* intermetallic Na<sub>2</sub>AuBi (Cmme, #67): r²SCAN+rVV10 total magnetic moment per atom 0.00 μB/atom
* LiBC<sub>3</sub> (Cmmm, #65): r²SCAN energy relative to competing phases 77 meV atom⁻¹, atomisation energy per atom 6.31 eV/atom, N(E<sub>F</sub>) 0.042 per eV per atom
* RbPbF<sub>3</sub> (rubidium lead trifluoride) (Pnma, #62): r²SCAN V/N 19.5 Å3/atom
* intermetallic EuPtSn (Pnma, #62): r²SCAN magnetisation μ<sub>0M</sub> 0.00 T, magnitude of the spin polarization at the Fermi level 0.0 %, ferromagnetic stabilization energy relative to the lowest competing magnetic order -7 meV per magnetic atom
* strontium lutetium tantalum oxide (Sr<sub>2</sub>LuTaO<sub>6</sub>) (I4/m, #87): r²SCAN V/N 13.8 Å3/atom
* LiBO2 (Cmc21): HSE calculated energy gap 7.04 eV; vs experiment: LiBO2 (P21/c): optical gap = 7.56 eV (vacuum-UV transmission cutoff)
* titanium vanadium chromium boride (TiVCrB<sub>2</sub>) (P4<sub>2</sub>/mnm, #136): r²SCAN V/N 10.0 Å3/atom
* Ag2S (Cmcm): r²SCAN, on the structure from r²SCANh optical relative permittivity at the r²SCAN level 8.11